NbSiC$_{2}$ (space group P3m1, no. 156)
functional: GGA-PBEsol
energy of formation: 0.1 eV per atom

ordered CdS$_{0.75}$Te$_{0.25}$ (space group P3m1, no. 156)
functional: GGA-PBEsol
remark: without LO-TO splitting
top optical phonon: 290 cm⁻¹

Li$_{6}$TeO$_{6}$ (space group R$\bar{3}$, no. 148), +1.2% biaxial strain in the (0001) plane
functional: GGA-PBE
volume: 10 Å³ per atom
experimental value: unstrained Li6TeO6 (R-3): volume = 9.69 Å³/atom (diffraction)

PbSnGe$_{2}$ (space group Pmm2, no. 25), -0.8% uniaxial strain along [001]
functional: GGA-PBE
volume: 31 Å³ per atom

Co$_{3}$Fe$_{5}$ (space group Im$\bar{3}$m, no. 229)
functional: GGA-PBE
volume: 12 Å³ per atom

Al$_{2}$GaN$_{2}$As (space group I$\bar{4}$m2, no. 119)
functional: PBE+D3
remark: doubtful: it includes the strain energy of another functional's geometry
energy of formation: -0.5 eV per atom

bcc Ti
functional: rSCAN
volume: 17 Å³ per atom
experimental value: volume = 17.68 Å³/atom (298 K, diffraction)

SnCoRu$_{2}$ (space group Fm$\bar{3}$m, no. 225)
functional: r²SCAN
net moment: 1.0 μB per atom